With PET-MAD-S 1.6 (machine-learned potential), we obtain for BaAg2ZnSb (Imm2) a heat of formation of -0.40 eV atom⁻¹. Calculations on the actinium cadmium bismuth oxide AcCd2BiO6 (R3) with MACE-MPA-0 (machine-learned potential) yield a softest optical mode frequency at q = 0 (negative if unstable) of 79.45 1/cm. Calculations on the tin bismuth niobium oxide Sn2BiNbO6 (R3) with AK13 yield a calculated Eg^dir of 2.729 eV. With r²SCAN, we obtain for the Sc-Ti-Rh compound ScTiRh2 (P4/mmm) a density of states N(E) averaged over approximately EF ± 0.2 eV of 0.685 states/eV per atom and a Fermi velocity averaged over the Fermi surface of 3.553 10⁵ m/s. With mBEEF, we obtain for the Ru-Ni-Al compound Ru3NiAl4 (Cmmm) a density of states N(E) averaged over approximately EF ± 0.2 eV of 0.453 states/eV per atom. With HSE06, we obtain for the calcium lead tin telluride CaPbSn2Te4 (Cmmm) a V/N of 33.0 Å3/atom. Calculations on the Fe-Ni-Ag compound FeNi2Ag (P4/mmm) (fixed FePd2Ag cell) with GGA-PBEsol yield a magnetic moment per atom of 1.02 μB per atom. Calculations on the Fe-Ni-Au compound FeNi2Au (R-3m) ((0001)-plane biaxial strain: +1.5%) with EAM (force field) yield a total energy per atom referenced to zero strain of 3.583 meV/atom and an avg. in-plane stress (+ = tension) of 2.843 GPa. Calculations on RuCo4Ni (Amm2) with GGA-PBEsol yield a cell length a of 4.005 Å, a lattice parameter b of 2.506 Å, a lattice constant c of 12.99 Å, a crystal density of 10.07 g/cm3 and a mean nearest-neighbor separation of 2.458 Å. Calculations on the Hf-Zr-Mg compound HfZr2Mg3 (I4/mmm) with GGA-PBEsol yield a density of states N(E) averaged over approximately EF ± 0.4 eV of 0.739 states/eV per atom. Calculations on the Nb-Cu compound Nb3Cu (P4/nmm) with GGA-PBEsol yield a softest optical mode frequency at q = 0 (negative if unstable) of 55.18 1/cm. With r²SCAN, we obtain for the cobalt zinc boride Co3Zn2B2 (Cmmm) (remark: doubtful) a Hill-averaged shear modulus GH of 88.64 GPa, a modulus of elasticity (Hill average) of 227.7 GPa, a Poisson's ratio from the Hill-averaged bulk and shear moduli of 0.284, a longitudinal sound velocity vl (polycrystalline) of 6.109 km s⁻¹, an aggregate shear-wave velocity VS of 3.354 km s⁻¹ and a Debye temperature from elastic constants of 518.2 K. With GGA-PBEsol, we obtain for V2ZrTaW4Si4 (Amm2) a heat of formation of -0.39 eV atom⁻¹. With SevenNet-l3i5+D3(BJ) (machine-learned potential), we obtain for MgCdBe2Te4 (P3m1) a Hill-averaged shear modulus GH of 14.69 GPa, a modulus of elasticity (Hill average) of 39.24 GPa, an elastic tensor component C11 of 57.18 GPa, an elastic tensor component C12 of 30.11 GPa, an elastic tensor component C13 of 24.18 GPa and an elastic tensor component C33 of 90.16 GPa. With PET-OMat-S (machine-learned potential), we obtain for the barium magnesium gold arsenide BaMgAu2As2 (P-3m1) a V/N of 23.4 Å3/atom. With WC, we obtain for the lead zirconium oxide PbZrO3 (R-3c) a hole effective mass (harmonic mean over directions) of 0.713 m₀. With r²SCAN, we obtain for the tantalum iridium silicide TaIrSi (Pnma) a Debye temperature from elastic constants of 411.7 K. Calculations on BeAg2GeSe4 (Fmm2) with r²SCAN yield a V/N of 23.0 Å3/atom. Calculations on Sr2Pd4As3Pb (P-4m2) with r²SCAN yield a heat of formation of -0.76 eV atom⁻¹. Calculations on the zirconium silicide Zr2Si (Pnma) ((001)-plane biaxial strain: -1.2%) with PET-MAD-S 1.6 (machine-learned potential) yield a V/N of 19.6 Å3/atom. As measured, unstrained Zr2Si (I4/mcm) has a volume of 19.39 Å³/atom (diffraction). With BEEF-vdW, we obtain for the Rb-Na-Bi compound Rb2NaBi (P63/mmc) (fixed K2NaBi cell) an elastic tensor component C44 of 7.07 GPa, a Poisson's ratio from the Hill-averaged bulk and shear moduli of 0.272, a longitudinal sound velocity vl (polycrystalline) of 2.614 km s⁻¹, an aggregate shear-wave velocity VS of 1.464 km s⁻¹ and a Debye temperature from elastic constants of 139.2 K. Calculations on CsTlLi2Br4 (I-42m) with GGA-PBEsol yield a heat of formation of -1.45 eV atom⁻¹. Calculations on Fe3Ge (Pm-3m) (+2% biaxial strain in the (001) plane) with LDA yield a density of states N(E) averaged over approximately EF ± 0.2 eV of 0.945 states/eV per atom, a Fermi velocity averaged over the Fermi surface of 2.096 10⁵ m/s, a spin polarization P close to the Fermi level of -66.92 % and a max. atomic spin moment ms of 2.247 μB. Experimentally, unstrained Fe3Ge (Pm-3m) has an ordered moment of 2.2 μB (for Fe, magnetization and Mossbauer spectroscopy). Calculations on CoPt7 (Fm-3m) with MS0 (remark: doubtful: the cell isn't fully relaxed) yield a V/N of 14.4 Å3/atom. With SevenNet-l3i5 (machine-learned potential), we obtain for the sodium chromium hydride Na3CrH6 (C2/m) (-1.5% (001) biaxial strain, out-of-plane dimension fixed) a total energy per atom referenced to zero strain of 1.017 meV/atom and an avg. in-plane stress (+ = tension) of -0.979 GPa. Calculations on the magnesium mercury selenide MgHg2Se3 (Cc) with SevenNet-0 (machine-learned potential) yield a heat of formation of -0.53 eV atom⁻¹. With MACE-MPA-0 (machine-learned potential), we obtain for AsSb (P63mc) (remark: doubtful: it includes the strain energy of another functional's geometry) a ΔE relative to C2/m of 137.5 meV/atom. Calculations on Al2CO (R-3m) with MACE-MPA-0 (machine-learned potential) yield a bulk modulus B of 182 GPa. Calculations on Ga7P2As2Sb3 (R3m) with PET-OMat-S (machine-learned potential) yield a heat of formation of -0.22 eV atom⁻¹. Calculations on the cobalt titanium sulfide CoTi2S4 (C2/m) (under 6 GPa) with GGA-PBEsol yield a calculated band-gap energy of 0.00 eV. Calculations on the barium osmium fluoride BaOsF6 (R-3m) (under 10 GPa) with r2SCAN+D3(BJ)-ATM (remark: doubtful: the result may have an error that comes from the set-up or the analysis) yield a max. atomic spin moment ms of 1.185 μB. With MACE-MPA-0 (machine-learned potential), we obtain for the calcium lead aluminum oxide CaPbAl2O5 (Cm) a heat of formation of -2.64 eV atom⁻¹.